Crystal & Symmetry & Case & Functional & Result & expt. \\
\hline
Fe$_{3}$Sn (111) & Pm$\bar{3}$m, No. 221 & - & r2SCAN & γ$_{surf}$ 1.33 J/m^2 & - \\
ScZr$_{2}$ & P6$_{3}$/mmc, No. 194 & spin-orbit: if heavy & linear response in r2SCAN & electron-phonon interaction constant λ 1.03 & - \\
Ac$_{2}$Cu$_{2}$O$_{5}$ & Pbam, No. 55 & - & r2SCAN+U & mean linear CTE at 300 K (r2SCAN+U, full QHA) 13.8 ×10⁻⁶ K⁻¹; r²SCAN+U fraction of the positive part of CTE(300 K) compensated by modes with γ$_{i}$ < 0 0.00 % & - \\
Mg$_{4}$RhCu & I422, No. 97 & - & r2SCAN & theoretical band gap 0.00 eV & - \\
Zr$_{2}$TiO$_{3}$ & P$\bar{6}$2m, No. 189 & gap: HSE06, wavelength: 365, period: 100, width: 30, height: 150 & r2SCAN, with independent particles & thin-film refractive index (n) at λ = 365 nm 2.03; k (film, λ = 365 nm) 2.76 & - \\
CaCd3O4 & Pm-3m & - & HSE06 & theoretical min. direct gap 2.49 eV & - \\
YV(BO$_{3}$)$_{2}$ & R$\bar{3}$, No. 148 & temperature: 300 & r2SCAN & Γ$_{4ph}$/Γ$_{total}$ of heat-carrying phonons at 300 K (r2SCAN, BTE) 4.1 %; phonon mean free path at which the normalized cumulative κ$_{L}$ reaches 0.5 (BTE with r2SCAN, T = 300 K) 36.6 nm & - \\
Zn2PN3 & Cmc21 & - & HSE06 & theoretical band gap 4.15 eV & optical gap = 3.7 eV (at an unstated temperature, by diffuse reflectance spectroscopy, on a powder) \\
Al$_{6}$TeO$_{12}$ & R$\bar{3}$, No. 148 & temperature: 300, mass of: Te, mass: 54.0 & Boltzmann equation in r2SCAN, with Te's mass set to 54 & average lattice thermal conductivity at 300 K (BTE, r2SCAN) with the atomic mass of one element changed 26.52 W/(m K); phonon thermal conductivity κ$_{ph}$ in the highest-κ direction at 300 K, from the Boltzmann equation with r2SCAN and a modified mass for one element 28.90 W/(m K); smallest principal component of the lattice thermal conductivity tensor at 300 K from the Boltzmann transport equation with r²SCAN and a modified mass for one element 25.33 W/(m K); κ$_{L}$,max/κ$_{L}$,min at 300 K (r²SCAN, BTE, mass of one element modified) 1.14; isotopically pure average lattice thermal conductivity at 300 K (r2SCAN, BTE, one element's mass changed) 26.61 W/(m K); mean phonon Γ/ω at 300 K (r2SCAN BTE, atomic mass of one species altered) 0.66 % & - \\
Pd$_{3}$Se$_{2}$ & R32, No. 155 & - & r2SCAN & B$_{0}$ 98 GPa & - \\
Zn3Ti4Mo3O20 & P2/c & - & r2SCANh & atomic volume 10.6 A^3/atom & - \\
Mg$_{4}$CuAg$_{3}$Sb$_{4}$ & P$\bar{4}$3m, No. 215 & - & Boltzmann equation in the hybrid HSE06 & mean relative phonon linewidth at 300 K (HSE06) 3.2 % & - \\
PdGeSe & P2$_{1}$3, No. 198 & - & HSE06 & theoretical min. direct gap 0.65 eV & - \\
IrSbTe & P2$_{1}$3, No. 198 & temperature: 300 & r2SCAN & maximum directional lattice thermal conductivity at 300 K from the Boltzmann transport equation with r2SCAN 17.75 W/(m K); lattice contribution to the thermal conductivity at 300 K (directional average, single isotope per element, r2SCAN + BTE) 18.50 W/(m K); Γ$_{4ph}$/Γ$_{total}$ of heat-carrying phonons at 300 K (r2SCAN, BTE) 4.2 %; phonon mean free path at which the normalized cumulative κ$_{L}$ reaches 0.5 (BTE with r2SCAN, T = 300 K) 74.6 nm; κ$_{L}$ along a at 300 K (BTE, r2SCAN) 17.75 W/(m K); lattice thermal conductivity along the b axis at 300 K (BTE, r2SCAN) 17.75 W/(m K) & - \\
Hf$_{2}$ZnN (20$\bar{2}$1) & P6$_{3}$/mmc, No. 194 & - & r2SCAN & γ$_{surf}$ 1.84 J/m^2 & - \\
TaB & Pnma, No. 62 & - & r2SCAN & crystal density 14.16 g/cc; decomposition energy ΔE$_{d}$ (compound minus competing phases) -65 meV atom⁻¹; atomisation energy per atom 7.95 eV per atom; DOS at the Fermi level 0.18 per eV per atom & TaB (orthorhombic, Cmcm): density = 14.2 g/cm³ (298 K) \\